r²SCAN+rVV10 predicts that C$_{8}$H$_{4}$N$_{4}$O$_{2}$Pb in #20 has a m$_{e}$* along b of 9.5 m0, an electron effective mass along the c axis of 14 m0 and an electron effective mass along the a axis of 22 m0. r²SCAN+U predicts that MnPuF6 in Fm-3m has a calculated smallest direct gap of 1.24 eV and a bandgap calculated with spin–orbit coupling (SOC) of 1.09 eV. HSE06 hybrid DFT predicts that PaNF in R-3m has a calculated E$_{gap}$ of 0.65 eV. r2SCAN meta-GGA gives Ni6ZnAl in P4/mmm (remark: metallic, and in good metals electrons carry most of the heat) a bulk-to-shear modulus ratio of 2.22, a longitudinal speed of sound of 6.15 km/s, a transverse wave speed c$_{T}$ of 3.26 km/s, a v$_{m}$ of 3.65 km/s, a T$_{D}$ of 488 K and a minimum phonon thermal conductivity of 1.4 W/m·K. r2SCAN meta-GGA predicts that Sr$_{2}$AgZn in #11 has an ε″ (interband, 0.5 eV) of 71, an ε″ (interband, 0.75 eV) of 50, an ε″ (interband, 1 eV) of 28, an ε″ (interband, 1.25 eV) of 19, an ε″ (interband, 1.5 eV) of 13 and an ε″ (interband, 2 eV) of 7.7. r2SCAN meta-GGA gives Hf2TaNi9 in P4/mmm a N(E$_{F}$) including spin-orbit coupling of 0.75 per eV per atom and a SOC-corrected cohesive energy of 5.43 eV/atom. r²SCAN shifted to the HSE06 gap+SOC predicts that PbS in Pnma has a RI (long-wavelength limit) of 3.53, an electronic dielectric constant of 12.5, an optical constant n at 589 nm of 4.42, a static electronic birefringence of 0.383, a birefringence Δn at 589 nm of 0.768 and a threshold energy for direct absorption of 1 per micrometer of 1.46 eV. When PbS (Fm-3m) is measured, the refractive index is 4.29 (at 619.9 nm) and the electronic permittivity is 17.2. r2SCAN meta-GGA gives CaSc4Pt5 in P4/mmm a wavelength of the reflectance dip of 410 nm and a dip reflectivity R$_{dip}$ of 18 %.